CrVO4-type InPO4 (Cmcm): theory against experiment

Bulk modulus: calculated: DFT (PBE) 88 GPa; DFT (PBEsol) 94.43 GPa; r2SCAN meta-GGA 101 GPa; r²SCAN+rVV10 104 GPa; HSE06 hybrid DFT 99 GPa; PET-OMAD-S (machine-learned potential) 90.51 GPa | expt.: 97 GPa (powder, synchrotron XRD in a diamond anvil cell)
Density: calculated: r²SCAN+rVV10 4.85 g/cm³; r²SCAN+U 4.78 g/cm³; HSEsol 4.87 g/cm³; HSE06 hybrid DFT 4.73 g/cm³; B3LYP 4.6 g/cm³; r²SCANh 4.81 g/cm³; optB86b-vdW 4.75 g/cm³; DFT (PBEsol) 4.756 g/cm³; r2SCAN meta-GGA 4.78 g/cm³; DFT (PBE) 4.57 g/cm³; r²SCAN0 4.86 g/cm³ | expt.: 4.9 g/cm³ (orthorhombic, 298 K)
Band gap: calculated: r²SCAN+U 3.31 eV; DFT (PBE) 2.34 eV; DD-RSH-CAM 6.95 eV; r2SCAN meta-GGA 3.31 eV; GW (G0W0 from PBEsol) 5.02 eV; PBE0 5.22 eV; DFT (PBEsol) 2.52 eV; HSE06 hybrid DFT 4.48 eV; mTASK 4.56 eV; GW (G0W0 from r²SCAN) 5.64 eV; M05-2X 8.20 eV; r²SCAN0 5.86 eV; MS2 2.98 eV; DFT-LDA 2.46 eV | expt.: 3.8 eV; 4.5 eV (orthorhombic)
Volume: calculated: HSE06 hybrid DFT 12.26 Å³/atom; r²SCANh 12.07 Å³/atom; PET-OMAD-S (machine-learned potential) 12.24 Å³/atom; B3LYP 12.61 Å³/atom; r²SCAN+U 12.16 Å³/atom; DFT (PBE) 12.7 Å³/atom; r²SCAN0 11.95 Å³/atom; r2SCAN meta-GGA 12.16 Å³/atom; DFT-LDA 11.78 Å³/atom; HSEsol 11.93 Å³/atom; PET-OMat-S+D3(BJ) (machine-learned potential) 12.33 Å³/atom; DFT (PBEsol) 12.21 Å³/atom; optB86b-vdW 12.23 Å³/atom; CHGNet 0.3.0 (machine-learned potential) 12.65 Å³/atom | expt.: 11.75 Å³/atom (diffraction)